Simulation summary

When the strontium lanthanum uranium arsenide Sr3La2UAs6 (space group C2/m) is calculated with r²SCAN+rVV10, the electrons per atom (filled shells, As 4s) is 1.6, the band centre from the valence band top (filled shells, As 4s) is -9.28 eV, the electrons per atom (filled shells, As 4p) is 4.1 and the band centre from the valence band top (filled shells, As 4p) is -1.26 eV. We ran r²SCAN+rVV10 shifted to the HSE06 gap on VOF3 (space group P21/c) and found that its refractive index at 589 nm (at 34° from c) is 1.68, its refractive index at 589 nm (along b) is 1.79 and its refractive index at 589 nm (at 52° from a) is 1.90. When the francium ruthenium sulfide FrRuS2 (space group Immm) is calculated with r²SCAN+rVV10, the nearest neighbours (Ru–S) is 2.25 Å and the nearest neighbours (Fr–S) is 3.50 Å. We ran r2SCAN on the rubidium lanthanum tantalum oxide RbLaTa2O7 (space group P4/mmm) and found that its formation energy is -3.21 eV per atom. We ran r2SCAN on HfRh5Zn2 (space group I4/mmm) and found that its colour CIELAB (L*) is 84, its colour CIELAB (a*) is -3, its colour CIELAB (b*) is 4 and its colour CIELAB (C*) is 5. When La2Cu15Zn2 (space group R-3m) is calculated with r2SCAN, the electrons per atom (filled shells, La 5d) is 2.6, the band centre from the Fermi level (filled shells, La 5d) is -2.76 eV, the electrons per atom (filled shells, La 4f) is 0.2, the band centre from the Fermi level (filled shells, La 4f) is -2.36 eV, the electrons per atom (filled shells, Cu 3d) is 9.8 and the band centre from the Fermi level (filled shells, Cu 3d) is -3.21 eV. We ran r2SCAN on KCrSe2 (space group R-3m) and found that its electrons per atom (filled shells, K 3p) is 6.0, its band centre from the valence band top (filled shells, K 3p) is -14.16 eV, its electrons per atom (filled shells, Cr 3d) is 4.7, its band centre from the valence band top (filled shells, Cr 3d) is -1.93 eV, its electrons per atom (filled shells, Se 4p) is 4.9 and its band centre from the valence band top (filled shells, Se 4p) is -2.39 eV. We ran r²SCAN+U on the sodium magnesium iron oxide Na3Mg2FeO6 (space group C2/m) and found that its effective density of valence states at 300 K is 2e+20 per cm³, its distance to the next valence band of its spin is 0.00 eV and its distance to the valence top of the other spin is 0.08 eV. When C12H32Br2NiO4S6 (space group P-1) is calculated with r²SCAN+rVV10, the formation energy is -0.35 eV per atom. We ran r2SCAN on Zr6IrPd (space group I4/mmm) and found that its interband ε2 (3 eV) is 13 and its interband ε2 (5 eV) is 10. When La3PdN (space group Pnma) is calculated with r2SCAN, the absorption of a small sphere in water (400 to 700 nm) is 25 μm²/μm³ and the absorption of a small sphere in water (700 to 1350 nm) is 7.7 μm²/μm³. When the potassium lithium mercury fluoride KLiHg2F8 (space group P-1) is calculated with r2SCAN, the hole mass (at 3° from [1−10]) is 17 m_e. We ran r²SCAN+rVV10 on Ba11Bi10 intermetallic (space group I4/mmm) and found that its formation energy is -1.13 eV per atom. We ran r2SCAN on TaNb6Ni6 (space group R-3m) and found that its states at Fermi level with spin-orbit coupling is 0.90 per eV per atom and its cohesive energy with spin-orbit coupling is 5.84 eV/atom. We ran r2SCAN on Zr2TiCu (space group P4/mmm) and found that its interband ε2 (0.5 eV) is 71, its interband ε2 (0.75 eV) is 50, its interband ε2 (1 eV) is 53, its interband ε2 (1.25 eV) is 52, its interband ε2 (1.5 eV) is 46 and its interband ε2 (2 eV) is 20. We ran r²SCAN+rVV10 on the platinum iodide PtI3 (space group C2/c) and found that its distance to the next valence band is 0.01 eV. We ran r2SCAN on Ta12MoO33 (space group C2) and found that its mean electron effective mass is 0.90 electron masses. We ran r²SCAN+U on the copper manganese chromium oxide Cu2MnCr3O8 (space group R-3m) and found that its net magnetic moment is 0.79 μB per atom. When LiAcOBr2 (space group P4/nmm) is calculated with r²SCAN shifted to the HSE06 gap, the refractive index at 589 nm (across c) is 1.94 and the refractive index at 589 nm (along c) is 1.91. We ran r²SCAN+rVV10 on C9H9BrN2O4 (space group P-1) and found that its distance to the next valence band is 0.03 eV. We ran r2SCAN on SrIn intermetallic (space group I4/mmm) (remark: metallic, and in good metals electrons carry most of the heat) and found that its bulk over shear modulus is 1.53, its longitudinal sound speed is 3.39 km/s, its transverse sound speed is 2.01 km/s, its mean sound speed is 2.22 km/s, its Debye temperature is 206 K and its minimum lattice thermal conductivity is 0.40 W/(m K). We ran r2SCAN on HfCuGa2 intermetallic (space group P4/mmm) and found that its absorption of a small sphere in water (400 to 700 nm) is 12 μm²/μm³ and its absorption of a small sphere in water (700 to 1350 nm) is 6.4 μm²/μm³. We ran r2SCAN on Ca3Pt8Ga intermetallic (space group R3m) and found that its density is 13.2 g/cm³. When C8H4O4Zn (space group P2_1/c) is calculated with r²SCAN+rVV10, the electrons per atom (filled shells, Zn 3d) is 9.9, the band centre from the valence band top (filled shells, Zn 3d) is -4.10 eV, the electrons per atom (filled shells, H 1s) is 0.7, the band centre from the valence band top (filled shells, H 1s) is -5.10 eV, the electrons per atom (filled shells, C 2p) is 2.6 and the band centre from the valence band top (filled shells, C 2p) is -4.42 eV. We ran r2SCAN on Pu5S6 (space group C2/m) and found that its computed band gap with spin-orbit coupling is 0.00 eV. We ran r2SCAN on the cobalt zinc arsenide CoZnAs (space group P4/nmm) and found that its shear modulus is 65.2 GPa, its Young's modulus is 166 GPa, its Poisson ratio is 0.27, its density is 7.81 g/cm³, its hydrostatic bulk modulus is 120 GPa and its universal anisotropy index is 0.11. We ran r2SCAN on Sr2Sb2O2Se3 (space group C2/m) and found that its computed least direct gap with spin-orbit coupling is 0.96 eV. Experimentally, Sr2Sb2O2Se3 (P21/c) has an optical gap of 1.72 eV (at an unstated temperature, by diffuse reflectance, on a powder). When Mg2Fe3Sn intermetallic (space group R-3m) is calculated with r2SCAN, the states at the Fermi level is 0.71 per eV per atom. When KHg(HF2)F4 (space group P-1) is calculated with r2SCAN, the computed least direct gap is 1.31 eV and the computed band gap with spin-orbit coupling is 1.34 eV. We ran r²SCAN+U on the iron scandium osmium oxide Fe2ScOsO8 (space group Cmmm) and found that its formation energy is -1.91 eV per atom. We ran r2SCAN on Yb3B5O12 (space group Pmna) and found that its formation energy is -3.00 eV per atom. When Ru2IrGa4 intermetallic (space group I4/mmm) is calculated with r2SCAN, the colour CIELAB (L*) is 82, the colour CIELAB (a*) is -4, the colour CIELAB (b*) is 3 and the colour CIELAB (C*) is 5.